Q: What does r²SCANh give for Ga1 N2 Sc1 [R-3m] (lattice fixed to that of ScInN₂)?
A: The calculated band gap Eg is 2.55 eV.

Q: What does r2SCAN give for Nb3 Si2 V3 [R32] (lattice fixed to that of Ta₃Nb₃Si₂)?
A: The calculated band gap Eg is 0.00 eV.

Q: What does HSE06 give for LaGaSc2O6 [R3] (on the lattice of LaGaAl2O6)?
A: The calculated band gap Eg is 6.50 eV.

Q: What does GW (G0W0@PBE) give for S (sulfur) [P3₂21]?
A: The calculated band gap Eg is 3.29 eV.
In experiments on S (Fddd), the band gap is 2.65 eV (direct).

Q: What does TPSS give for TaWCo6 [P4/mmm]?
A: The calculated band gap Eg is 0.00 eV.

Q: What does PBEsol give for Br3 Cl1 Cs4 [Im-3m]?
A: The calculated band gap Eg is 4.57 eV.

Task: estimate the PBE+D3(BJ) result for Cl2 Mo1 P2 W1 [P-6m2].
Answer: calculated band gap Eg 0.00 eV

Q: What does HSE06@PBE give for Hg1 Mg2 Se1 Te2 [I-4m2] (+1.2% biaxial strain parallel to (001))?
A: The calculated band gap Eg is 1.58 eV.

Q: What does rSCAN give for SnGeBi2Te5 [R3m]?
A: The calculated band gap Eg is 0.15 eV.

Task: estimate the vdW-DF-C09 result for Ir1 O2 S2 Sr2 [Imm2].
Answer: calculated band gap Eg 0.00 eV

Q: What does PBE give for Cd1 La2 S4 [I-42d] (lattice fixed to that of La₂CdSe₄)?
A: The calculated band gap Eg is 1.77 eV.
Experiment gives unstrained Cd1 La2 S4 (Th3P4 type, I-43d) a band gap of 2.6 eV.

Task: estimate the HSE06@PBE result for MgZn3O4 [Pmm2] (at 10 GPa).
Answer: calculated band gap Eg 3.20 eV
In the lab, Mg0.25Zn0.75O (alloy, wurtzite, P63mc) shows a band gap of 3.8 eV (film, 300 K, optical absorption).

Task: estimate the rSCAN result for HfC (hafnium carbide) [Fm-3m] (lattice fixed to that of NbC).
Answer: calculated band gap Eg 0.00 eV

Q: What does HSE06@PBE give for GeSi3O8 [C2]?
A: The calculated band gap Eg is 6.74 eV.

Q: What does HSEsol give for Hf1 O8 Ti2 Zr1 [P-4m2] (under biaxial strain of -2.4% in the (110) plane, other dimensions fixed)?
A: The calculated band gap Eg is 3.70 eV.

Task: estimate the PBE result for Ta2O5 [I4/mmm].
Answer: calculated band gap Eg 1.74 eV
Measurements on Ta2O5 (orthorhombic) find a band gap of 4.1 eV.